Computed values

* orthorhombic In2SeS (space group Pmn21, no. 31), (100) surface plane, 4.1 Å thick film: BLYP+D3 calculated band gap 1.1 eV
* rocksalt NaBr, (001) surface plane, 11.9 Å thick film: r²SCAN calculated band gap 5.1 eV; vs lab value: bulk NaBr (rock-salt, Fm-3m): band gap 7.5 eV (approximate)
* Ga3P2As (space group P3m1), (11-20) surface, 7.7 Å film: HSE06@PBE calculated band gap 1.7 eV
* CdCaAsCl (space group P-6m2), (11-20) surface, 4.7 Å film: PBE calculated band gap 2.0 eV
* GeSi5 (space group P3m1), (11-20) surface, 3.9 Å film, hydrogen-capped: PBEsol calculated band gap 2.0 eV
* In2AlAs3 (space group I-4m2), (100) surface, 6.3 Å film: HSE06@PBE calculated band gap 0.9 eV
* orthorhombic W2MoSi6 (space group Fmmm, no. 69), (001) surface plane, 6.8 Å thick film: rev-vdW-DF2 calculated band gap 0.0 eV
* monoclinic Sn2S3Se (space group C2/m, no. 12): PBE+D3(BJ) calculated band gap 0.8 eV
* trigonal MgZnO2 (space group P3m1, no. 156), (11-20) surface plane, 8.2 Å thick film: HSE06@PBE calculated band gap 3.8 eV; vs lab value: Mg0.5Zn0.5O (alloy): band gap 4.5 eV (film)
* Ti3Sn2Sb2 (space group C2/m), (001) surface, 5.4 Å film: PBEsol calculated band gap 0.0 eV
* TaNbO5 (space group P21/m), (010) surface, 5.7 Å film: HSE06@PBE calculated band gap 4.2 eV
* tetragonal TlGaSeTe (space group P4/mbm, no. 127), (100) surface plane, 12.7 Å thick film: HSE06@PBE calculated band gap 1.1 eV
* tetragonal HfTiO4 (space group I-4m2, no. 119), (100) surface plane, 3.9 Å thick film: PBE+U calculated band gap 3.7 eV; vs lab value: HfTiO4 (orthorhombic, Pbcn): optical gap 3.42 eV (nanostructure, nanocrystalline sputtered film, allowed indirect transition, optical transmission)
* rhombohedral MgBi2TiO6 (space group R-3, no. 148): LAK calculated band gap 3.1 eV
* orthorhombic tridymite (SiO2) (space group C2221): LDA calculated band gap 6.2 eV; vs lab value: SiO2 (quartz, P3121): band gap 9.0 eV (approximate)
* wurtzite SiC: PBEsol calculated band gap 2.1 eV; vs lab value: band gap 3.33 eV (2H)
* monoclinic In3AlGa2Sb6 (space group C2, no. 5): PBE+D3(BJ) calculated band gap 0.0 eV
* monoclinic HfZrTaSe6 (space group Cm, no. 8): optB86b-vdW calculated band gap 0.0 eV
* AlP, (110) film, about 8 Å thick: PBE calculated band gap 1.5 eV
* hexagonal MoSeTe (space group P63mc, no. 186), sheet, 1-layer-thick film: PBE calculated band gap 1.3 eV
* InAl2N3 (space group P3m1), (11-20) surface, 4.9 Å film: HSE06@PBE calculated band gap 1.8 eV
* corundum-type In2O3, (0001) surface plane, 4.9 Å thick film: HSE06@PBE calculated band gap 2.6 eV; vs lab value: bulk In2O3 (corundum (α), R-3c): optical gap 3.7 eV
* cubic spinel ZnAl2S4: HSE06 calculated band gap 3.4 eV; vs lab value: band gap 3.5 eV (single crystal, 300 K, optical absorption edge)
* trigonal Ge2Sb2S5 (space group P-3m1, no. 164): PBE calculated band gap 0.4 eV